ordered CuGa0.5Al0.5Se2 (space group P-42c, tetragonal) was studied in DFT-r2SCAN, where its E_form equals -0.7 eV/atom.
trilithium borate (Li3BO3) (space group P2_1/c, monoclinic) was studied in DFT-r2SCAN, where its atomic volume equals 9 Å3/atom. When it is measured, the volume is 8.74 Å³/atom (diffraction).
PdNa (space group P-6m2, hexagonal) was studied in DFT-r2SCAN, where its magnetic moment equals 0.0 μB per atom.
Within DFT-r2SCAN, V2O4·H2O (space group Fmm2, orthorhombic) is found to have a largest site-resolved magnetic moment of 0.66 μ_B, a magnetization of 0.00 T and an energy gain of the FM state over the most stable alternative spin configuration of -20 meV per magnetic atom.
Tl2Cu2SnTe4 (space group Ibam) (no spin) was studied in r2SCAN+rVV10, where its density equals 7.26 g/cm3, its cohesion energy equals 3.13 eV/atom and its density of states at the Fermi energy equals 0.23 per eV per atom.
AgMgSc (space group P4/nmm, tetragonal) (treated as non-magnetic) was studied in DFT-r2SCAN, where its density equals 4.73 g/cm3, its cohesion energy equals 3.02 eV/atom and its density of states at the Fermi energy equals 0.95 per eV per atom.
Within DFT-r2SCAN, Ga9Ir2Ru3Gd2 (space group I4/mmm, tetragonal) is found to have an E_form of -0.6 eV/atom.
GaNiFe2 (space group F-43m, cubic) was studied in DFT-PBE, where its atomic volume equals 12 Å3/atom. In the lab, GaNiFe2 (Fm-3m) shows a volume of 12.07 Å³/atom (diffraction).
potassium manganese trichloride (KMnCl3) (space group P4/mbm, tetragonal) was studied in DFT-r2SCAN, where its calculated direct band gap equals 3.80 eV.
barium monoselenide (BaSe) (space group Pm-3m, cubic) was studied in HSEsol, where its E_form equals -2.1 eV/atom. In the lab, BaSe (Fm-3m) shows a formation enthalpy of -378.7 kJ/mol (single crystal, 298.15 K, re-evaluated early data, solution calorimetry).
CsHgFeF6 (space group F-43m) was studied in r2SCAN+U, where its magnetic moment equals 0.0 μB per atom.
CuMgLa (space group P-62m, hexagonal) was studied in DFT-r2SCAN, where its bulk modulus B equals 50 GPa.
caesium lead bromide (CsPbBr3) (space group P-1, triclinic) was studied in DFT-HSE06, where its calculated direct band gap equals 4.22 eV.
PdCuSr2O4 (space group P2_1/m, monoclinic) was studied in r2SCAN+rVV10, where its E_form equals -1.9 eV/atom.
BiPtLiNa (space group F-43m, cubic) was studied in DFT-r2SCAN, where its density equals 9.51 g/cm3, its cohesion energy equals 3.07 eV/atom and its density of states at the Fermi energy equals 0.335 per eV per atom.
PtF6 (space group R-3) was studied in DFT-r2SCAN, where its calculated E_gap equals 0.0 eV.
Sn3InAu2 (space group Pn-3m, cubic) was studied in DFT-r2SCAN, where its atomic volume equals 25 Å3/atom.
Within r2SCAN+D4, P3O4F5 (space group P1, triclinic) is found to have a calculated E_gap of 6.1 eV.
MoTa2N3 (space group P6_3/mmc, hexagonal) was studied in DFT-PBE, where its atomic volume equals 11 Å3/atom.
Ca3SiO5 (space group P4/mmm) (no spin) was studied in DFT-r2SCAN, where its E_form equals -3.2 eV/atom. Measurements on Ca3SiO5 (phase not stated) find a formation enthalpy of -2929.2 kJ/mol (single crystal, 298 K).
Al(OH)F2 (space group P1) was studied in DFT-r2SCAN, where its bulk modulus B equals 64 GPa.
germanium (Ge) (space group P-6m2, hexagonal) was studied in DFT-r2SCAN, where its density equals 5.25 g/cm3, its decomposition energy ΔEd (compound minus competing phases) equals 118 meV per atom, its cohesion energy equals 3.76 eV/atom and its density of states at the Fermi energy equals 0.10 per eV per atom. In experiments on Ge (Fd-3m), the cohesive energy is 3.89 eV per atom (with the zero-point energy taken out). In experiments on Ge (diamond, Fd-3m), the density is 5.32 g/cm³ (298 K).
Within r2SCAN+rVV10, LiRaI3 (space group Pm-3m) is found to have a density of 5.68 g/cm3, a decomposition energy ΔEd (compound minus competing phases) of 94 meV per atom and a cohesion energy of 3.22 eV/atom.
CuMn3Ba2Sb4 (space group I-42d, tetragonal) was studied in DFT-PBE, where its largest site-resolved magnetic moment equals 3.66 μ_B, its magnetization equals 0.18 T, its abs((N_↑ − N_↓)/(N_↑ + N_↓)) at EF equals 87 % and its energy gain of the FM state over the most stable alternative spin configuration equals -188 meV per magnetic atom.